SrPtAl (Pnma, no. 62) by DFT (r2SCAN) → volume 22.8 Å^3/atom
Lu9Sc3Ga20O48 (R32) by DFT (r2SCAN) → volume 11.1 Å^3/atom
ReOsSi3 (P-4c2, no. 116) by DFT (r2SCAN) → volume 14.3 Å^3/atom
UIr2Si2 (I4/mmm, no. 139), spin polarisation off by DFT (r2SCAN) → volume 16.1 Å^3/atom; vs experiment: UIr2Si2 (P4/nmm): volume = 16.25 Å³/atom (diffraction)
Ag3SBr (Fmm2, no. 42) by DFT-PBEsol → volume 21.1 Å^3/atom
Ni2Si (I4/mmm, no. 139) by DFT-PBE → volume 11.0 Å^3/atom; vs experiment: Ni2Si (P63/mmc): volume = 10.22 Å³/atom (diffraction)
Sr2YSbO6 (C2/m, no. 12) by DFT (r2SCAN) → volume 14.1 Å^3/atom
Li3MgTaO5 (P-1, no. 2) by DFT (r2SCAN) → volume 9.4 Å^3/atom
cubic CdO2 (Pa-3) by r²SCAN+rVV10 → volume 12.3 Å^3/atom
seligmannite PbCuAsS3 by r²SCAN+rVV10 → volume 22.4 Å^3/atom; vs experiment: volume = 22.49 Å³/atom (diffraction)
ThNF (R-3m) by r²SCAN+D4 → volume 15.6 Å^3/atom
YCo2B2C (I4/mmm, no. 139) by DFT (r2SCAN) → volume 10.7 Å^3/atom
BaAgScTe3 (Cmcm) by r²SCAN+rVV10 → volume 30.3 Å^3/atom
Cu3Mg2SbO6 (C2/m, no. 12) by DFT (r2SCAN) → volume 11.8 Å^3/atom
LaTeF (P63/mmc) by DFT (r2SCAN) → volume 24.3 Å^3/atom
ZrIr3Pt2Al2 (P4/mmm, no. 123) by DFT (r2SCAN) → volume 14.8 Å^3/atom